First-principles data

Sn<sub>2</sub>PtSSe<sub>5</sub> [Cm] by r2SCAN+D3(BJ) => calculated min. direct gap 1.314 eV
AgCu<sub>3</sub>O<sub>2</sub> [R-3m] by HSE06 hybrid DFT => calculated min. direct gap 1.943 eV
vacancy-ordered double perovskite cesium hafnium chloride(111) slab, 17.9 Å slab by HSE06@PBE => calculated min. direct gap 5.822 eV [lab value: bulk Cs2HfCl6 (Fm-3m): optical gap 5.6 eV (powder, photoluminescence excitation maximum of the intrinsic 375 nm emission)]
zinc-blende AlAs [F-43m], (110) surface, 6.0 Å film by HSE06 hybrid DFT => calculated min. direct gap 1.158 eV [lab value: bulk AlAs (zincblende, F-43m): smallest direct gap 3.03 eV (300 K, excitonic gap, high impurity content, photoluminescence)]